Calculated properties

## BaGa2GeO6 (R3), R3 order with 67% unlike pairs
HSE results
calculated electronic band gap: 5.06 eV

## Mo4IrRhCu2 (No. 123), under biaxial strain of -3% in the (001) plane
r²SCAN results
calculated electronic band gap: 0.00 eV

## Ca3WO6 (P21/c), +0.5% biaxial strain in the (100) plane
HSE results
cell volume per atom: 13.0 Å3/atom
experiment: unstrained Ca3WO6 (P21/c): volume = 12.91 Å³/atom (diffraction)

## MnRh2In (No. 123), under biaxial strain of -1% in the (001) plane
r²SCAN results
ε⊥ (normal to the (001) plane): 1.065 %

## NiSe2 (Pa-3)
r2SCAN+rVV10 results
ΔEf: -0.28 eV per atom
experiment: formation enthalpy = -26 kcal/mol (298 K)

## RhGa2O6 (No. 58)
GGA-PBEsol results
ΔEf: -1.23 eV per atom

## Cs4Ag2PBi (Amm2)
HSE results
calculated minimum direct energy gap: 1.500 eV
median optical transition energy: 3.775 eV

## La2Au6Tl (No. 164), cell parameters taken from La2Au6Al
vdW-DF3-opt2 results
density of states N(E) averaged over approximately EF ± 0.2 eV: 0.437 states/eV per atom

## Gd2CN2O2 (P-3m1)
MACE-MPA-0 (machine-learned potential) results
ΔEf: -2.26 eV per atom

## Nb5Pb (No. 65)
PET-MAD-S 1.6 (machine-learned potential) results
ΔEf: 0.05 eV per atom

## Co2Ag2CuIr (C2/m)
GGA-PBEsol results
ΔEf: 0.36 eV per atom

## AgPtCu2 (No. 13), under biaxial strain of +2% in the (001) plane
r²SCAN results
unit-cell edge length a: 4.623 Å
b-axis length: 5.687 Å
c-axis length: 4.713 Å
D_calc: 12.34 g/cm^3
mean NN distance: 2.649 Å
smallest first-neighbour distance of platinum: 2.647 Å

## Al3GaSe6 (No. 8), under biaxial strain of +3% in the (001) plane
HSEsol results
calculated electronic band gap: 2.97 eV

## MnAu2Sn (No. 225)
MS2 results
magnetic moment per atom: 1.08 μ_B/atom

## HfTa2Se4 (C2/m)
PET-OMat-S (machine-learned potential) results
remark: without LO-TO splitting
top zone-centre optical mode: 251 1/cm

## Ni2AuIn (P4/mmm)
HSE results
remark: doubtful: it includes the strain energy of another functional's geometry
ΔEf: -0.13 eV per atom

## Au5Si3 (No. 123)
r2SCAN+SOC results
remark: doubtful: it includes the strain energy of another functional's geometry
ΔEf: 0.24 eV per atom

## C8H6N2O2S4 (No. 2)
HSEsol results
calculated electronic band gap: 1.94 eV

## Pd2Sn3 (No. 194), under biaxial strain of -4.5% in the (10-10) plane, other dimensions fixed
r2SCAN+D3(BJ) results
density of states N(E) averaged over approximately EF ± 0.2 eV: 0.254 states/eV per atom
ΔE vs. the undeformed cell: 70.83 meV per atom
avg. in-plane stress (+ = tension): -13.40 GPa

## RhCoNi2Cu2 (Cm)
HSE results
remark: doubtful: it includes the strain energy of another functional's geometry
ΔEf: -0.01 eV per atom

## Sc6MoO12 (No. 148)
MS-B86bl results
remark: doubtful
CBM effective mass: 4.35 mₑ

## NiPdIn2 (No. 47), P4/mmm atomic arrangement
HSE results
density of states N(E) averaged over approximately EF ± 0.4 eV: 0.303 states/eV per atom

## Ru9Pt (P-6m2)
r²SCAN results
cell volume per atom: 13.7 Å3/atom

## SrMoO4 (No. 15), cell parameters taken from HgMoO4
vdW-DF results
hole effective mass (harmonic mean over directions): 1.758 mₑ

## C15 HfW2 (Fd-3m)
PET-OMAD-S (machine-learned potential) results
aggregate compressional wave velocity VP: 4.373 km s⁻¹
transverse elastic wave velocity in the polycrystal: 2.193 km s⁻¹
Debye temperature from elastic constants: 279.9 K

## MgTi2C (No. 160)
WC results
ΔEf: -0.53 eV per atom

## BaNiCl6 (No. 166), under 1 GPa
BEEF-vdW results
threshold energy for strong absorption (10 per micrometer): 0.803 eV
reflectance at 589 nm: 14.67 %
refractive index at a wavelength of 589 nm: 1.227
imaginary refractive index (589 nm): 0.890
refractive index at a wavelength of 193 nm: 2.112
imaginary refractive index (193 nm): 0.294

## Np2Te5 (No. 137), ε_[110] = +1.5%, uniaxial
mBEEF results
remark: doubtful: the k-mesh, or the interpolation on it, may be too coarse
magnetic moment per atom: 0.92 μ_B/atom

## CN (Pnnm), at 4 GPa
rSCAN results
hole effective mass (harmonic mean over directions): 0.606 mₑ

## PtAu4Ag4 (No. 139)
r²SCAN results
density of states N(E) averaged over approximately EF ± 0.2 eV: 0.266 states/eV per atom

## Ca3RuS6 (R-3c)
r²SCAN results
D_calc: 3.110 g/cm^3
mean NN distance: 2.521 Å
unit-cell edge length a: 10.26 Å
c-axis length: 14.55 Å
mean Ca-site bond distance (CN = 8): 2.892 Å

## chalcopyrite CuBS2, +3.38% shear deformation between [110] and [001]
HSE results
calculated minimum direct energy gap: 2.746 eV
ΔE vs. the undeformed cell: 4.203 meV per atom
shear stress: 2.828 GPa
experiment: unstrained CuBS2 (I-42d): band gap = 3.61 eV (powder, UV-Vis diffuse reflectance)